Calculated properties

When Fe1 Mn2 Rh3 Zr6 (Cmmm, orthorhombic) is calculated with MACE-MPA-0 (machine-learned potential), the V/N is 17 Å^3/atom.
When Cl2 Mn1 O2 Sr2 (I4/mmm, tetragonal) is calculated with r²SCAN-L, the magnetic moment per atom is 0.7 Bohr magnetons per atom.
When In2Ga2STe3 (P3m1) is calculated with r²SCAN+D3(BJ), the effective mass of electrons is 0.14 m_0.
We ran LDA on Sc2AuIn (P4/mmm) (at 2 GPa) and found that its V/N is 19 Å^3/atom.
We ran HISS on ordered GaP0.6As0.4 (Imm2, orthorhombic) (fixed In5P3As2 cell) and found that its theoretical Eg is 0.5 eV. When unstrained GaP0.6As0.4 (alloy, F-43m) is measured, the band gap is 2.1 eV (300 K).
When Co2 Hf1 Si2 (I4/mmm, tetragonal) (biaxial ε∥ = +1%, (110) plane) is calculated with WC, the density of states within about 0.2 eV of the Fermi energy is 0.501 states/eV per atom.
We ran HISS on Co1 Si2 Zr2 (C2/m, monoclinic) and found that its density of states within about 0.2 eV of the Fermi energy is 0.408 states/eV per atom.
We ran PBEsol on ordered Hg0.5Zn0.5O (I-42d, tetragonal) (remark: without LO-TO splitting) and found that its highest Γ-point phonon frequency is 516 cm⁻¹.
We ran r2SCAN on AgCu5 (P4/mmm) (at 5 GPa) and found that its a-axis lattice constant is 2.644 Å, its c is 10.36 Å, its density is 9.761 g/cm^3, its mean NN distance is 2.499 Å, its minimum distance from Cu to its nearest neighbors is 2.469 Å and its longest center-to-vertex distance in the Cu coordination polyhedron is 2.702 Å.
We ran PBEsol on In3NAs2 (I-4m2) and found that its V/N is 23 Å^3/atom.
We ran HSE06 on Ba2 Cu1 Zn1 (R3m, rhombohedral) (4.5 GPa) and found that its min. optical phonon freq. at Γ (imag. as negative) is 64.35 cm⁻¹.
When AgI (Cmme) is calculated with HSE06+D3(BJ), the theoretical Eg is 3.1 eV. When AgI (phase not stated) is measured, the band gap is 2.8 eV (direct).
We ran DD-RSH-CAM on Al5As4Sb (I-4) (-1.6% uniaxial strain along [001]) and found that its theoretical minimum vertical band gap is 2.475 eV.
We ran r2SCAN on ordered MgTe0.75Se0.25 (Pm-3m, cubic) and found that its frequency of the highest optical mode at Γ in the computed cell is 201.4 cm⁻¹ and its energy of mixing ΔE_mix (reference states: MgSe and MgTe, both in space group Fm-3m) is 39.98 meV/atom.
When CaRuO4 (I41/a) is calculated with mTASK, the harmonic mean of the directional hole effective masses is 4.843 m_0 and the max. atomic spin moment ms is 1.174 Bohr magnetons.
We ran PBEsol on Al2 Si1 Sn1 Sr1 (I4mm, tetragonal) and found that its isotropically averaged Drude plasma energy is 4.555 eV, its in-plane Drude plasma frequency is 4.528 eV, its c-axis Drude plasma frequency is 4.608 eV, its directionally averaged resistivity–mean free path product is 21.23 10⁻¹⁶ Ω m², its ρλ figure of merit for basal-plane transport is 21.14 10⁻¹⁶ Ω m² and its ρ × λ parallel to the c axis is 21.40 10⁻¹⁶ Ω m².